Computed values

- Zr4Ni4Cu3In3Sn [R3m]: hybrid DFT (HSE06) density ρ 8.42 g/cm^3, formation energy ΔE_cp relative to the most competing phases 37 meV per atom
- Cd6InSb4I3 [R3], (21-34) surface: r²SCAN+rVV10 surface energy σ 0.4 J m⁻²
- Hf2Te3 [R3m]: r²SCAN+rVV10 ΔE_f -0.8 eV/atom
- YAg3OIBr3 [P4/nmm]: r²SCAN with the gap of HSE06, with independent particles optical constant k of the film at 193 nm 1.15, optical constant n of the film at a wavelength of 193 nm 2.16
- antimony(III,V) oxide [Pna2_1]: DFT (r2SCAN) mean atomic volume 13 Å³ per atom [lab value: volume = 12.90 Å³/atom (diffraction)]
- nickel(II) molybdate [Cmcm]: r²SCAN+U ΔE_f -1.7 eV/atom [lab value: NiMoO4 (C2/m): formation enthalpy = -251.3 kcal/mol (298 K)]
- Hf4C3 [Cmmm]: DFT (r2SCAN) net spin moment 0.0 μ_B/atom
- Sc8Hf3TaN12 (10-12) surface [P6_3/mmc]: DFT (r2SCAN) surface energy σ 3.1 J m⁻²
- YNi4B [P6/mmm]: DFT (PBEsol) mean atomic volume 12 Å³ per atom
- zinc metasilicate ilmenite: DFT (r2SCAN) ΔE_f -2.4 eV/atom [lab value: ZnSiO3 (phase not stated): formation enthalpy = -1263 kJ/mol (298 K)]
- HgZnAs4 [Pc]: HSEsol theoretical E_gap 1.3 eV
- HfGeBr6 (2-1-13) surface [R3]: DFT (r2SCAN) surface energy σ 0.1 J m⁻²
- Sc2Ir5Ge [Pbam]: DFT (r2SCAN) net spin moment 0.0 μ_B/atom
- ZnAs2Cl2 (10-2) surface [P2/m]: r²SCAN+rVV10 surface energy σ 0.4 J m⁻²
- Be4Ti2O7 [Cmc2_1]: DFT (r2SCAN) net spin moment 0.2 μ_B/atom
- Cs2NaP3O9 [R3]: DD-r²SCANH with spin-orbit coupling theoretical E_gap 9.6 eV